Simulation summary

In experiments on K4HgAs2 (R-3m), the volume is 37.93 Å³/atom (diffraction).
Task: estimate the revPBE result for the potassium mercury arsenide K4HgAs2 in #166.
Answer: mean atomic volume 39.3 Å^3/atom

In the lab, B2O3 (P3121) shows a volume of 9.05 Å³/atom (diffraction).
Q: What does vdW-DF-C09 give for diboron trioxide-I?
A: The mean atomic volume is 8.6 Å^3/atom.

Experimentally, NaSnN (P63mc) has a volume of 17.44 Å³/atom (220 K, diffraction).
Task: estimate the DFT-PBEsol result for NaSnN in P63mc.
Answer: mean atomic volume 17.3 Å^3/atom

Task: estimate the SevenNet-0 (machine-learned potential) result for the indium gallium aluminum oxide InGaAl2O6 in #146.
Answer: mean atomic volume 10.1 Å^3/atom

Experiment gives unstrained HfN (Fm-3m) a volume of 11.53 Å³/atom (diffraction).
Q: What does revPBE give for delta-hafnium(III) nitride (-0.8% biaxial strain in the (001) plane)?
A: The mean atomic volume is 11.8 Å^3/atom.

Q: What does DFT-PBE give for TiGeO4 in #65?
A: The mean atomic volume is 10.4 Å^3/atom.

Measurements on MnSe (P63mc) find a volume of 24.70 Å³/atom (diffraction).
Task: estimate the DFT (LDA) result for MnSe (manganese monoselenide) in #166.
Answer: mean atomic volume 18.1 Å^3/atom

Experiment gives unstrained AgCuS (Cmcm) a volume of 18.00 Å³/atom (diffraction).
Q: What does DFT-r2SCAN give for AgCuS (copper silver sulfide) in #63 (-3.6% biaxial strain in the (010) plane)?
A: The mean atomic volume is 17.7 Å^3/atom.